Computed values

* In0.9375Al0.0625As0.875Sb0.125/In0.3125Al0.375Ga0.3125As0.6875Sb0.3125 heterojunction on a (001) In0.3125Al0.375Ga0.3125As0.6875Sb0.3125 substrate: HSE06 + SOC valence band step from In0.3125Al0.375Ga0.3125As0.6875Sb0.3125 to In0.9375Al0.0625As0.875Sb0.125 0.131 eV, computed Eg(In0.9375Al0.0625As0.875Sb0.125) 0.257 eV
* Co2Si(001) on AgTaF6(110): r2SCAN+rVV10 with HSE06 band edges (remark: this method failed a lab check: a barrier's change between two metals on one substrate) Schottky barrier Φn 3.51 eV, Schottky barrier Φp 1.69 eV
* YGe3(010)/Ca3Ti2O7(100) interface: r2SCAN+rVV10 (remark: this method failed a lab check: work of separation) interfacial work of separation 2.27 J m⁻²
* GaP(110)/Bi2SiO5(110) heterojunction: r2SCAN+rVV10 with HSE06 band edges valence band step from Bi2SiO5 to GaP 2.09 eV, conduction band step from Bi2SiO5 to GaP 0.564 eV
* CuAlS2(101)/BaMg2Bi2(0001) heterojunction, coincidence cell 2: r2SCAN+rVV10 with HSE06 band edges valence band step from BaMg2Bi2 to CuAlS2 -1.47 eV, conduction band step from BaMg2Bi2 to CuAlS2 1.09 eV
* LaRh2(111) on Li2S(111): r2SCAN+rVV10 with HSE06 band edges (remark: this method failed a lab check: a barrier's change between two metals on one substrate) Schottky barrier Φn 0.771 eV, Schottky barrier Φp 3.55 eV
* BaHfN2(001)/GaAs(110) heterojunction, coincidence cell 2: r2SCAN+rVV10 with HSE06 band edges valence band step from GaAs to BaHfN2 0.798 eV, conduction band step from GaAs to BaHfN2 1.63 eV
* monolayer phosphorene stacked on monolayer GeSe: r2SCAN+rVV10 interlayer binding energy per unit area 20.7 meV/Å^2, interlayer distance 3.34 Å, interfacial dipole 0.0411 eV
* Au(001) on N-ended Ta2N(0001) (ε-Fe2N structure): r2SCAN+rVV10 interfacial work of separation 1.52 J m⁻², work of adhesion Wad (at most 2γ_metal) 1.52 J m⁻², wetting angle θ 84.6 degrees, interfacial distance 1.85 Å
* P63/mmc Pm(0001) on Im-3m W(110): r2SCAN+rVV10 interfacial work of separation 3.34 J m⁻², minimum distance across the interface d_min 2.87 Å, work function of Pm minus that of W -1.61 eV
* Mg(0001)/Nb2GaC(0001) interface: r2SCAN+rVV10 interfacial work of separation 3.26 J m⁻², minimum distance across the interface d_min 3.06 Å, work function of Mg minus that of Nb2GaC -0.885 eV
* NiTe2/single-layer WSi2N4 contact: r2SCAN+rVV10 with HSE06 band edges (remark: this method failed a lab check: a barrier's change between two contacts, against spectra) Schottky barrier Φn 1.58 eV, Schottky barrier Φp 1.11 eV
* Sr-terminated SrHfO3(010) with a CoAl(110) overlayer: r2SCAN+rVV10 interfacial distance 2.68 Å
* ZnO(10-10)/BaCO3(001) heterojunction: r2SCAN+rVV10 with HSE06 band edges valence band step from BaCO3 to ZnO 1.60 eV, conduction band step from BaCO3 to ZnO -2.15 eV
* SmSF(001)/WO3(001) interface: r2SCAN+rVV10 interfacial work of separation 0.527 J m⁻², minimum distance across the interface d_min 2.45 Å, interfacial dipole 0.725 eV
* La2Si2O7(001)/Rb2Te(111) heterojunction: r2SCAN+rVV10 with HSE06 band edges valence band step from Rb2Te to La2Si2O7 -2.30 eV, conduction band step from Rb2Te to La2Si2O7 2.12 eV
* zincblende GaAs: r2SCAN+rVV10 atomic volume 22 Å^3/atom [measured: volume 22.59 Å³/atom (diffraction)]
* LaZn on amorphous Al2O3: r2SCAN (remark: a learned potential made the glass; this method failed a lab check: effective work function on HfO₂) effective gate work function φm,eff 3.39 eV
* Fm-3m CsF(100) on Fm-3m BaF2(110): r2SCAN+rVV10 interfacial work of separation 0.574 J m⁻², minimum distance across the interface d_min 2.69 Å, interfacial dipole -0.306 eV
* GdScO3(001)/AlAs(110) heterojunction: r2SCAN+rVV10 with HSE06 band edges (remark: 4f levels left out) valence band step from AlAs to GdScO3 -2.53 eV, conduction band step from AlAs to GdScO3 1.77 eV
* orthorhombic AlY3O6 (Cmc21, no. 36): r2SCAN+rVV10 DFT (r2SCAN+rVV10) work of adhesion to the silver (111) surface 0.79 J m⁻², Ag(111) interface energy σ_int from r2SCAN+rVV10 1.72 J m⁻², adhesion-to-cohesion ratio for contact with silver (111) at the r²SCAN-rVV10 level 0.33
* monolayer WTeSe stacked on monolayer WSeTe: r2SCAN+rVV10 with HSE06 band edges conduction band step from WSeTe to WTeSe -0.677 eV
* TiSi2–AlGaAs2(110) interface: r2SCAN with HSE06 band edges (remark: this method failed a lab check: a barrier's change between two contacts on one III–V crystal; this method failed a lab check: a barrier's change between two nitrides or other such compounds on Si or Ge) Schottky barrier Φn 0.843 eV, Schottky barrier Φp 0.896 eV
* Fm-3m MgSe(100) on F-43m ScPtSb(100): r2SCAN+rVV10 interfacial work of separation 1.02 J m⁻², minimum distance across the interface d_min 2.68 Å, interfacial dipole -0.865 eV